NbC (P63/mmc, no. 194) / TPSS / V/N 12.1 Å3/atom [lab value: NbC (Fm-3m): volume 11.16 Å³/atom (diffraction)]
ordered Mg0.25Cd0.75Se (Amm2, no. 38), under uniaxial strain of +1.5% in the [100] direction / DFT (PBE) / V/N 29.2 Å3/atom
LiCoO2 (P4/mmm) / r2SCAN meta-GGA / calculated band gap Eg 0.00 eV
ZnMn2Te4 (Fd-3m, no. 227) / PET-OMat-S (machine-learned potential) / formation energy -0.25 eV per atom